Compound	Symmetry	Case	Functional	Remark	Result	experiment
tetragonal YTiGe	P4/nmm	-	a learned potential, quasi-harmonic to first order, on a structure that the potential relaxed and DFT didn't	-	mean linear thermal expansion at 300 K by a learned potential 8.4 10⁻⁶/K; mean linear thermal expansion from 300 to 1000 K by a learned potential 8.8 10⁻⁶/K; mean Grüneisen parameter at 300 K by a learned potential 1.28; thermal pressure coefficient at 300 K by a learned potential 2.40 MPa/K; thermal expansion along a at 300 K by a learned potential 9.0 10⁻⁶/K; thermal expansion along b at 300 K by a learned potential 9.0 10⁻⁶/K	-
TaSi	P213	-	phonons alone in PBEsol, at 300 K	-	mean free path of electrons at 300 K 8.2 nm	-
tetragonal La2Au2Cd	P4/mbm	-	isotropic Eliashberg theory in PBEsol	-	superconducting temperature by isotropic Eliashberg theory 0.8 K	-
orthorhombic ZrBrCl2	Cmcm	-	r2SCAN+D4	-	calculated band gap 0.2 eV	-
tetragonal YbFeRuP2	I-4m2	-	r2SCAN	-	density 8.87 g/cm³; energy above competing phases 39 meV/atom; cohesive energy 4.87 eV/atom; states at Fermi level 0.52 per eV per atom	-
tetragonal Na6ZrO5	I4mm	-	r2SCAN	-	net moment 0.0 μB per atom	-
rhombohedral NaZnF3	R3c	-	r2SCAN	-	static permittivity 7	-
GaAlS2	P3m1	-	HSE06	-	calculated band gap 2.1 eV	-
Al9BAsN9	P3m1	-	r2SCAN+rVV10	-	calculated Kane energy of the transition across the least direct gap 0.03 eV	-
rhombohedral Ba4Ti3GeO12	R3m	-	r2SCAN	without LO-TO splitting	top optical phonon 747 cm⁻¹	-
cubic Sr2FeH6	Fm-3m	-	r2SCAN with independent particles and r2SCAN's gap	-	electronic permittivity by independent particles 4.28; spread of the onset of absorption between polarisations 0.00 eV	-
tetragonal TaMoSb	P4/nmm	-	r2SCAN	-	net moment 0.0 μB per atom	-
cubic YSb3	Pm-3m	-	r2SCAN	-	share of sunlight that a flat surface absorbs 24 %; plasmonic quality −ε1/ε2 at 633 nm 0.82; reflectance at 633 nm 77 %; transmittance of daylight through a film 10 nm thick 16 %	-
tetragonal MgHgIn	P4mm	-	r2SCAN	-	energy of formation -0.1 eV per atom	-
BeF2	P1	-	r2SCAN+rVV10	without LO-TO splitting	top optical phonon 956 cm⁻¹	-
BaB2S4	P4/nbm	-	r2SCAN+rVV10	-	volume 21 Å³ per atom	BaB2S4 (Cc): volume 20.99 Å³/atom (diffraction)
monoclinic Ta2H	Cm	-	rev-vdW-DF2	-	volume 13 Å³ per atom	-
orthorhombic Ba2CaIr4	Immm	-	r2SCAN	-	calculated band gap 0.0 eV	-
cubic Zr6BiSb	Pm-3	-	PBEsol	-	logarithmic mean energy of the phonons that couple 11.4 meV; London penetration depth without defects 74 nm; coherence length without defects 13 nm; spread of the superconducting gap over the Fermi surface 32 %; product of λ and the phonons' mean square energy 241 meV²	-
NaRuO2	C2/m	-	r2SCAN	-	mean absorption of a small sphere in water from 400 to 700 nm 5.3 μm² per μm³	-
B2 RuAl	Pm-3m	-	isotropic Eliashberg theory in PBEsol	-	superconducting temperature by isotropic Eliashberg theory 0.1 K	-
tetragonal Ag4CuI4Br	I4	-	r2SCAN+rVV10	-	energy of formation -0.2 eV per atom	-
Li3CaC2	P-1	-	r2SCAN	-	net moment 0.0 μB per atom	-
211 MAX phase Zr2AlC	-	-	PBEsol	-	volume 17 Å³ per atom	-
Rb2ScInO4	P2/m	temperature: 300, carriers: electrons, doping: 19	r2SCAN	-	polar phonon's effective energy 58 meV; longitudinal modulus, as AMSET was given it 176 GPa	-
SrCaSe2S2	C2	-	HSE06+D3	-	calculated least direct gap 2.88 eV; density 4.20 g/cm³	-
orthorhombic CsRbYF5	C2221	-	r2SCAN	-	calculated least direct gap 7.15 eV	-
monoclinic NaZnNi2O4	C2/m	-	r2SCAN	-	energy of formation -1.4 eV per atom	-
Mg2(CO3)I2	P321	-	r2SCAN	-	highest vibration at Γ, without the longitudinal shift 1485 cm⁻¹; strongest Raman line between 120 and 400 cm⁻¹ 196 cm⁻¹; scattering efficiency of the strongest Raman line between 120 and 400 cm⁻¹ 29.6 10⁻⁹ per cm and steradian; scattering efficiency of all the Raman lines between 120 and 400 cm⁻¹, longitudinal ones aside 55.3 10⁻⁹ per cm and steradian; share of the strongest Raman line between 120 and 400 cm⁻¹ in the spectrum's area 11 %	-
orthorhombic TlCuZrS3	Cmcm	-	r2SCAN	-	density-of-states mass of the electrons 1.39 mₑ; electron mass in the lightest direction 0.33 mₑ; electron mass in the heaviest direction 5.03 mₑ; electrons' distance to the next band at their edge 0.21 eV; density-of-states mass of the holes 1.78 mₑ; hole mass in the lightest direction 0.34 mₑ	-
orthorhombic BiCd2O2(AsO4)	Cmc21	-	HSE06	-	volume 15 Å³ per atom	-
rhombohedral BaPtC3	R-3m	-	r2SCAN	-	resistivity at 300 K 6 μΩ cm	-